DFT results

We ran r²SCAN on the (0 1 0) face of YNbO4 (yttrium orthoniobate) in No. 13 (16.2 Å thick film) and found that its calculated energy gap is 3.57 eV. In experiments on bulk YNbO4 (monoclinic fergusonite, C2/c), the band gap is 4.55 eV (powder, UV-vis diffuse reflectance).